Simulation summary

Cd₄MgSSe₄ [Imm2, no. 44] / PBEsol (remark: without LO-TO splitting) / highest-frequency Γ mode without LO–TO splitting 326 cm⁻¹
WC-type HfS [P-6m2], -1.2% biaxial strain in the (11-20) plane / mBEEF / calculated energy band gap 0.00 eV
InAg₂PdCo [P3m1, no. 156], +2.4% biaxial strain in (0001), no Poisson relaxation / LDA / net magnetic moment μ 0.36 Bohr magnetons per atom
Na2GeBr3Cl [Amm2] / PBEsol / cell volume per atom 28.3 Å³/atom
InB₄NAs₄ [R3m, no. 160] / PET-MAD-S 1.6 (machine-learned potential) / lowest optical phonon frequency at Γ (imaginary shown as negative) 62.66 cm⁻¹
AlInCdSe₃Te [P1, no. 1] / GW (G₀W₀@r²SCAN) / calculated energy band gap 2.43 eV
BaTiS₃ (barium titanium trisulfide) [C2/m, no. 12], lattice parameters set to BaHfS₃ values / PBEsol (remark: without LO-TO splitting) / highest-frequency Γ mode without LO–TO splitting 353 cm⁻¹ [expt.: unstrained BaTiS3 (hexagonal room-temperature phase, P63cm): highest zone-centre phonon = 385 cm⁻¹ (300 K, polarized Raman)]
Co₄TiSc [F-43m, no. 216] / PET-OMat-S (machine-learned potential) / K0 124 GPa
SnZr₂N [R3m, no. 160] / LDA+SOC (remark: doubtful: it includes the strain energy of another functional's geometry) / ΔEf -1.38 eV per atom
CaMgY4O8 [Amm2] / r²SCANh+SOC (remark: doubtful: it includes the strain energy of another functional's geometry) / formation energy referenced to the Cmcm phases of CaY₂O₄ and MgY₂O₄ 3.397 meV/atom
ordered Ga₀.₅Al₀.₅N [P2/m, no. 10] / PET-MAD-S 1.6 (machine-learned potential) / mean κ_lat (T = 300 K) 12.32 W m-1 K-1 / orientation-averaged phonon thermal conductivity at room temperature for isotopically pure material 12.37 W m-1 K-1
ordered ZnSe₀.₇₅Te₀.₂₅ [Pmm2, no. 25] / HSE06 / calculated energy band gap 2.02 eV